Calculated properties

Task: estimate the r²SCAN+rVV10 result for a nanosheet of CrPCl (bilayer, 180° twist, P on top of Cr) (remark: doubtful).
Answer: E_vac − E_CBM 6.64 eV

Q: What does PBE+D3(BJ) give for a nanosheet of ordered GaSe₀.₅S₀.₅ (untwisted bilayer, S facing a hollow of the other layer) (remark: doubtful)?
A: The IP is 5.44 eV.

Task: estimate the GFN1-xTB (tight binding) result for ordered In₀.₅Ga₀.₅P (Pca2₁, No. 29) (superlattice, 2/2 stacking).
Answer: volume 24.0 Å3/atom

Q: What does PBEsol give for FeNiB₂ (Pmc2₁, No. 26)?
A: The a is 3.039 Å, the cell parameter along the b axis is 3.902 Å, the unit-cell parameter c is 5.179 Å, the calculated density is 7.363 g/cm3, the mean nearest-neighbour (NN) spacing is 1.950 Å and the mean nearest-neighbour (NN) distance of nickel for a coordination number of 7 is 2.112 Å.

Q: What does r2SCAN give for Sn₂GeSiO₈ (I4̄, No. 82)?
A: The CBM effective mass is 0.24 mₑ.

Q: What does PBE give for a nanosheet of PtSSe (bilayer, 180° twist, Se on top of Pt)?
A: The calculated direct band gap is 1.026 eV.

Task: estimate the PBE+D3 result for a nanosheet of Sb₂SeTe₂ (bilayer, parallel stacking, Te over Te) (remark: doubtful).
Answer: IP 5.26 eV

Q: What does PBEsol give for AlBP2 (P3m1) (remark: doubtful: the gap is so narrow that the bands may be inverted)?
A: The CBM effective mass is 0.28 mₑ.

Task: estimate the PBE result for Ru₂SiP (Pmc2₁, No. 26) (remark: doubtful: it includes the strain energy of another functional's geometry).
Answer: ΔH_f -0.57 eV atom⁻¹

Task: estimate the PBEsol result for In₂GaP₃ (P3m1, No. 156).
Answer: ΔH_f -0.24 eV atom⁻¹

Q: What does SevenNet-l3i5 (machine-learned potential) give for Mn2Cu2Cd2AlIn (P4mm) (2 + 2 superlattice)?
A: The ΔH_f is 0.05 eV atom⁻¹.

Task: estimate the mBJ result for GaScAs₂ (R3m, No. 160).
Answer: calculated band gap 1.46 eV

Q: What does TASK give for Mg2Zn2SSe2Te (P-421m) (2 + 2 superlattice)?
A: The calculated band gap is 3.42 eV.

Q: What does PBEsol give for LaYGe4 (P6/mmm) (2 + 2 superlattice)?
A: The ΔH_f is -0.64 eV atom⁻¹.

Q: What does rev-vdW-DF2 give for a nanosheet of FeBr₂ (bilayer, parallel stacking, Br over Br)?
A: The density of states within about 0.2 eV of the Fermi energy is 0.948 states/eV per atom, the spin polarization near the Fermi level is -100 %, the highest spin moment of any atom is 3.451 Bohr magnetons and the bilayer E_bind per unit area is 0.163 J/m2.

Task: estimate the PBEsol result for M'-YTaO₄.
Answer: volume 12.1 Å3/atom
Measurements on YTaO4 (P2/c) find a volume of 12.21 Å³/atom (diffraction).

Q: What does PBE+D3(BJ) give for a nanosheet of CdI₂ (2L, θ = 180°, I aligned over a deeper I atom)?
A: The E_vac − E_CBM is 3.94 eV.

Q: What does PBE give for Ti₂PdPtGeSi (Pmm2, No. 25) (superlattice, 1/1 stacking)?
A: The calculated band gap is 0.80 eV.

Task: estimate the PBE result for tetragonal BaO₂.
Answer: bulk modulus B 67 GPa
Measurements on it find a bulk modulus of 105 GPa.

Task: estimate the LDA result for a nanosheet of MoS₂ (untwisted bilayer, S facing a hollow of the other layer) (remark: doubtful).
Answer: E_vac − E_CBM 4.25 eV

Q: What does BLYP+D3 give for a nanosheet of ordered In₀.₅Ga₀.₅S (remark: doubtful)?
A: The IP is 6.20 eV.

Q: What does PET-OMAD-S (machine-learned potential) give for W₆ReMo (P2/m, No. 10) (superlattice, 1/1 stacking)?
A: The volume is 15.5 Å3/atom.

Q: What does r2SCAN give for WO₃ (P4/nmm, No. 129)?
A: The a is 5.300 Å, the unit-cell parameter c is 3.969 Å, the calculated density is 6.904 g/cm3, the mean nearest-neighbour (NN) spacing is 1.817 Å and the mean nearest-neighbour (NN) distance of tungsten for a coordination number of 5 is 1.863 Å.
Experimentally, it has a = 5.303, c = 3.935 Å (diffraction). Experimentally, WO3 (P21/c) has a density of 7.16 g/cm³ (crystalline, approximate).

Q: What does rSCAN give for a nanosheet of Bi₂Te₃ (parallel bilayer, Te-on-Bi stacking)?
A: The IP is 5.23 eV.

Q: What does r²SCAN+rVV10 give for InGaPAs (P4̄m2, No. 115) (superlattice, 2/2 stacking)?
A: The CBM effective mass is 0.06 mₑ.

Task: estimate the revPBE+D3(BJ) result for a nanosheet of Bi₂S₃ (bilayer, parallel stacking, S above subsurface S).
Answer: calculated band gap 0.78 eV

Task: estimate the LDA result for Ti₄Al₂CN (P3̄m1, No. 164) (superlattice, 1/1 stacking).
Answer: volume 12.9 Å3/atom

Task: estimate the PBEsol result for HfTiSiGe (Pm, No. 6).
Answer: volume 16.2 Å3/atom

Q: What does LDA give for ordered SnS₀.₅Se₁.₅ (P3m1, No. 156)?
A: The volume is 23.8 Å3/atom.

Task: estimate the PBEsol result for SrMgF4 (P4/mmm).
Answer: hole eff. mass (directional harmonic avg.) 2.093 mₑ

Task: estimate the PBE result for FeRuCo2Ni2 (Pc) (2 + 2 superlattice).
Answer: mean nearest-neighbour (NN) distance of iron for a coordination number of 12 2.542 Å and mean nearest-neighbour (NN) distance of ruthenium for a coordination number of 12 2.553 Å

Task: estimate the PET-OMat-S+D3(BJ) (machine-learned potential) result for a nanosheet of BiSbSe₂Te (bilayer, parallel stacking, Se over Se).
Answer: bilayer E_bind per unit area 0.182 J/m2